DFT results

[HSEsol] AgMg₂AlTe₄ [I-42m]: mean atomic volume = 31.4 Å3/atom
[Boltzmann equation in r2SCAN] NaGaTe₂ [I4/mcm]: average frequency-normalised phonon linewidth at 300 K (Boltzmann transport, r2SCAN) = 10.00 %
[r2SCAN+rVV10] KInO [C2/m], (31-1) surface: γ_surf = 0.32 J/m²
[HSE06, of the electrons alone, at long wavelengths] dirubidium tungstate [C2/m]: birefringence = 0.011, index of refraction = 1.561
[DFT (r2SCAN)] Ti₅Os [Cmmm]: crystal density = 7.28 g/cm^3, decomposition energy (negative if stable) = 30 meV/atom, cohesive energy = 5.52 eV/atom, density of states at the Fermi level = 1.10 per eV per atom
[DFT (r2SCAN)] YCo₂SiC [Cmcm]: crystal density = 6.38 g/cm^3, decomposition energy (negative if stable) = -21 meV/atom, cohesive energy = 5.71 eV/atom, density of states at the Fermi level = 0.33 per eV per atom
[AMSET without the carriers' screening of phonons (r2SCAN's bands fitted to HSE06's, with spin-orbit coupling)] disodium tungstate [Fd-3m]: electron mobility at 600 K (AMSET) = 0.0 cm² V⁻¹ s⁻¹, n-type PF_max at 600 K calculated with AMSET = 1.3 μW/(cm K²), AMSET thermopower at n = 10¹⁹ cm⁻³ and T = 600 K = -645 uV/K, maximum n-type thermoelectric figure of merit at 600 K for an assumed κL = 0.08, μe (AMSET, 600 K, second-best axis) = 0.0 cm² V⁻¹ s⁻¹, Fröhlich scattering rate for electrons in the pristine material at 600 K = 120.1 per ps
[DFT (r2SCAN)] cubic antiperovskite Ca₃PN: mean atomic volume = 20.8 Å3/atom; vs experiment: volume 21.16 Å³/atom (diffraction)
[PBEsol, at 300 K with vibrations] chalcopyrite copper aluminum telluride: atomic volume at 300 K with phonon contributions (PBEsol) = 27.05 Å3/atom
[DFT (r2SCAN)] Mg2PtSi2 [C2/m], (112) surface: γ_surf = 1.10 J/m²
[DFT (r2SCAN)] GdCuS2 [P21/c]: G-modulus = 44 GPa, E = 113 GPa
[linear response in PBEsol] Ca2ZrN2 [P-3m1]: electron-phonon mass enhancement parameter λ = 0.22